Computed values

(010) ordered Ta0.5Nb0.5N surface [Pmm2], 4.4 Å thick; r2SCAN; DOS within ~0.2 eV of EF: 0.902 states/eV per atom
M'-YTaO4 [P2/c], (010) surface, 16.3 Å film; HSE06@PBE; calculated direct band gap: 6.178 eV [measured: bulk YTaO4 (C2/c): optical gap = 5.0 eV (single crystal, absorption edge from Tauc plots of polarized transmittance)]
Al, (110) slab, approximately 10 Å thick, with Cu on the outermost Al sites; PBEsol; WF: 4.34 eV
AlInS3 [Cm], ultrathin sheet, 2 monolayers; PBEsol+D3(BJ) (remark: doubtful); electron affinity χ: 5.38 eV
ScSbSeTe2 [R3m], ultrathin sheet, 1L; PBE+D3(BJ) (remark: doubtful); VBM depth below vacuum: 4.24 eV
(11-20) Ga2InAsSb2 surface [P3m1], 8.6 Å thick; SevenNet-0 (machine-learned potential); γ_surf: 0.37 J/m^2
BaScGa8 [C2/m], (010) surface, 9.2 Å film; PBEsol; mean nearest-neighbour distance: 2.672 Å; geometric slab thickness excluding atomic radii: 7.056 Å; shortest interatomic distance d_min: 2.527 Å
BAlAs2 [P3m1]; SevenNet-0 (machine-learned potential); atomic volume: 18.3 Å3/atom
Ba3Hf2SnO9 [P4/mmm], Y substituting for Ba (site 2 of 2), 1 in 6; MACE-MPA-0 (machine-learned potential); substitution energy: -0.20 eV
ordered Al0.5Ga0.5N [P4/mmm]; HSE06 (remark: doubtful: it includes the strain energy of another functional's geometry); formation energy referenced to the Fm-3m phases of AlN and GaN: 37.38 meV per atom
ordered Sn0.125Si0.875 [Pm], neutral vacant Si site (site 2 of 7), biaxial ε∥ = -1% in (001) ∥ {10-10}_hex of the parent lattice, cell size 32 atoms; LDA; calculated electronic gap between occupied and empty levels: 0.000 eV
half-Heusler BiCoZr, Sb incorporated on the Bi sublattice, 1/8 substitution; LAK; calculated maximum gap around the Fermi energy: 1.184 eV; calculated electronic gap between occupied and empty levels: 1.184 eV
alpha-cristobalite SiO2 [P41212]; Vashishta (force field); atomic volume: 13.5 Å3/atom [measured: volume = 14.36 Å³/atom (301 K, diffraction)]
(001) IrO2 surface [Pa-3], 4.9 Å thick; PBEsol; γ_surf: 1.92 J/m^2
Pt2Zr2SeS7, ultrathin sheet; PBE (remark: doubtful: the cell and its end members may not have kept one structure); mixing enthalpy ΔH_mix with respect to Pt4SeS7 and Zr4SeS7 in the same 2D structure: 69.85 meV per atom
(110) NiCoFe2 surface [P4/mmm], 6.1 Å thick; r2SCAN (remark: doubtful: it includes the strain energy of another functional's geometry); γ_surf: 2.10 J/m^2
diamond-cubic Ge [Fd-3m], Si substitutional, 1/32 substitution; GFN1-xTB (tight binding); DOS within ~0.4 eV of EF: 0.059 states/eV per atom
Al2InP3 [P3m1]; PET-OMat-S+D3(BJ) (machine-learned potential); c44: 34.68 GPa
BiSbSe3 [R3m], ultrathin sheet, 3 monolayers; r2SCAN (remark: doubtful); electron affinity χ: 4.91 eV
In4CdZnS8 [F-43m]; LDA; effective mass of electrons: 0.10 mₑ
Sc2SnGeSb2Te8 [C222]; PBE (remark: doubtful: it includes the strain energy of another functional's geometry); formation enthalpy: -0.42 eV atom⁻¹
ordered Ga0.75Al0.25As [Cm]; PBE; atomic volume: 23.9 Å3/atom
PtCu, (11-20) film, about 10 Å thick ({110} on the underlying cubic axes), with Co for the outermost Cu; PBE; WF: 4.70 eV
ordered W0.25Mo0.75Se2 [Pmm2]; HSE06@PBE; calculated maximum gap around the Fermi energy: 1.325 eV; calculated electronic gap between occupied and empty levels: 1.325 eV
ordered Si0.5Ge0.5 [Imm2], neutral vacant Ge site, in-plane biaxial strain of -1%, (001)-oriented ({100} in the tetragonal setting), supercell size 32 atoms; PBEsol; mean outward displacement of first-shell atoms from the defect site: -0.306 Å; largest displacement of a host atom: 0.481 Å
SiGe3N4O2 [P1]; HSE06@PBE; calculated maximum gap around the Fermi energy: 4.613 eV; calculated electronic gap between occupied and empty levels: 4.613 eV
(100) Ge2Si surface [C2/m], film thickness: 17.8 Å, termination: H; PET-OMat-S (machine-learned potential); excess energy per unit surface area vs. the bulk and free H2 molecules: 0.180 J/m^2
BaReO3 [Pm-3m], Bi substituting for Re, 25% Bi; WC (remark: doubtful); DOS within ~0.4 eV of EF: 0.464 states/eV per atom
Pb2LaNbS5O [Pmm2]; MACE-MPA-0 (machine-learned potential); formation enthalpy: -1.13 eV atom⁻¹
(11-20) Co2LaGe surface [R-3m], 8.1 Å thick; vdW-DF (remark: doubtful: it includes the strain energy of another functional's geometry); γ_surf: 1.29 J/m^2
Cu2O [Cmme], neutral vacant Cu site (site 1 of 2), 24-atom supercell at +2.4% equibiaxial strain parallel to (110), O-rich growth conditions; PBE; defect formation energy: -0.11 eV
MoAsF [R3m], sheet, 2 layers; PBE+D3(BJ) (remark: doubtful); electron affinity χ: 5.10 eV